First-principles data

As measured, K2NaAlF6 (Fm-3m) has a highest zone-centre phonon of 590 cm⁻¹ (infrared band).
Q: What does DFT-r2SCAN give for elpasolite K2NaAlF6 (remark: without LO-TO splitting)?
A: The highest-frequency Γ mode without LO–TO splitting is 590 cm^-1.

As measured, Rb2PdC2 (P-3m1) has a highest zone-centre phonon of 1842 cm⁻¹ (powder, Raman).
Task: estimate the DFT-r2SCAN result for trigonal Rb2PdC2 (P-3m1) (remark: without LO-TO splitting).
Answer: highest-frequency Γ mode without LO–TO splitting 1863 cm^-1

Task: estimate the DFT-r2SCAN result for monoclinic ordered TiGe0.5Si0.5 (P2_1/m) (remark: without LO-TO splitting).
Answer: highest-frequency Γ mode without LO–TO splitting 451 cm^-1

Q: What does r²SCAN+U give for monoclinic Bi3MnO7 (Pm) (remark: without LO-TO splitting)?
A: The highest-frequency Γ mode without LO–TO splitting is 666 cm^-1.

Q: What does r²SCAN+rVV10 give for tetragonal CsTl2CdCl5 (I4/mcm) (remark: without LO-TO splitting)?
A: The highest-frequency Γ mode without LO–TO splitting is 268 cm^-1.

Q: What does DFT-r2SCAN give for rhombohedral Ba2NH (R-3m) (remark: without LO-TO splitting)?
A: The highest-frequency Γ mode without LO–TO splitting is 670 cm^-1.

Task: estimate the DFT-r2SCAN result for monoclinic Gd5O4(SeO3)2Br3 (C2/m) (remark: without LO-TO splitting).
Answer: highest-frequency Γ mode without LO–TO splitting 883 cm^-1

Q: What does DFT-r2SCAN give for cubic K2NaYF6 (Fm-3m) (remark: has imaginary modes; without LO-TO splitting)?
A: The highest-frequency Γ mode without LO–TO splitting is 519 cm^-1.

Q: What does r²SCAN+U give for Cs2VF6 (Cmcm) (remark: without LO-TO splitting)?
A: The highest-frequency Γ mode without LO–TO splitting is 643 cm^-1.

Q: What does r²SCAN+U give for rhombohedral BaNi2(AsO4)2 (R-3) (remark: without LO-TO splitting)?
A: The highest-frequency Γ mode without LO–TO splitting is 904 cm^-1.

Task: estimate the r²SCAN+rVV10 result for orthorhombic CsCuZrSe3 (Cmcm) (remark: without LO-TO splitting).
Answer: highest-frequency Γ mode without LO–TO splitting 233 cm^-1

Q: What does DFT-r2SCAN give for hexagonal Ti4GeN3 (P6_3/mmc) (remark: without LO-TO splitting)?
A: The highest-frequency Γ mode without LO–TO splitting is 576 cm^-1.

Task: estimate the DFT-r2SCAN result for MgZn2MnS4 (I-42m) (remark: without LO-TO splitting).
Answer: highest-frequency Γ mode without LO–TO splitting 360 cm^-1

Q: What does DFT-r2SCAN give for tetragonal La2Cu2O5 (P4_2/m) (remark: without LO-TO splitting)?
A: The highest-frequency Γ mode without LO–TO splitting is 570 cm^-1.

Q: What does r²SCAN+U give for monoclinic SrCrF6 (C2/m) (remark: has imaginary modes; without LO-TO splitting)?
A: The highest-frequency Γ mode without LO–TO splitting is 633 cm^-1.

Q: What does DFT-r2SCAN give for Ba2HfZrO6 (Fm-3m) (remark: without LO-TO splitting)?
A: The highest-frequency Γ mode without LO–TO splitting is 808 cm^-1.

Q: What does r²SCAN+U give for Na2NiInF7 (Pnma) (remark: without LO-TO splitting)?
A: The highest-frequency Γ mode without LO–TO splitting is 544 cm^-1.

Task: estimate the DFT-r2SCAN result for picromerite (K2Mg(SO4)2·6H2O) (remark: without LO-TO splitting).
Answer: highest-frequency Γ mode without LO–TO splitting 3504 cm^-1

Q: What does r²SCAN+rVV10 give for InSn2I5 (I4/mcm) (remark: has imaginary modes; without LO-TO splitting)?
A: The highest-frequency Γ mode without LO–TO splitting is 137 cm^-1.

Task: estimate the r²SCAN+rVV10 result for tetragonal SrSnF4 (P4/nmm) (remark: without LO-TO splitting).
Answer: highest-frequency Γ mode without LO–TO splitting 476 cm^-1

Q: What does r²SCAN+rVV10 give for BaSn2S3 (P21/m) (remark: without LO-TO splitting)?
A: The highest-frequency Γ mode without LO–TO splitting is 319 cm^-1.

Q: What does r²SCAN+U+rVV10 give for triclinic VNICl3 (P-1) (remark: without LO-TO splitting)?
A: The highest-frequency Γ mode without LO–TO splitting is 1059 cm^-1.

Q: What does DFT-r2SCAN give for cubic BaSrHfSnO6 (F-43m) (remark: has imaginary modes; without LO-TO splitting)?
A: The highest-frequency Γ mode without LO–TO splitting is 816 cm^-1.

Q: What does DFT-r2SCAN give for Ba3Y2Cu2PtO10 (C2/m) (remark: without LO-TO splitting)?
A: The highest-frequency Γ mode without LO–TO splitting is 633 cm^-1.